Simulation summary

Compound; Space group; System; Functional; Result
tetragonal BeCdTe₂; No. 122; (1 0 2) slab; r2SCAN+rVV10; ionization energy 5.55 eV
Y2C electride; R-3m; pH: 7; a Pourbaix diagram (r2SCAN+D4, with tabulated energies of ions and oxides); "energy above the Pourbaix hull at pH = 7 and E = 0 V 3.89 eV per atom; fraction of non-O, non-H atoms dissolved or released as gas at pH 7 and 0 V 100 %; volume of O-bearing solid corrosion products normalized to the volume of material consumed (pH 7, 0 V) 0.0"
delafossite AgFeO2; R-3m; -; r2SCAN+U; net magnetic moment μ 0.00 μB per atom
tetragonal Ni₂NdGe₂; No. 139; -; r2SCAN; enthalpy of formation -0.72 eV per atom
rhombohedral Ga₁₅LuAs₁₂P₄; No. 160; -; r2SCANh; enthalpy of formation -0.51 eV per atom
trigonal Mo₃W₂Ta₄; No. 164; (011̄2) slab; r2SCAN; vacuum work function 4.43 eV
Cu3NbSe2S2; Cmm2; (110) surface; HSE06, as a correction to r2SCAN+rVV10; "IP (HSE06) 5.11 eV; depth of the HSE06 conduction band edge below the vacuum level at the most stable surface 2.81 eV"
orthorhombic Ga₃Cu₂Mg; No. 71; (1 1 2) slab; r2SCAN; specific surface energy 1.02 J m-2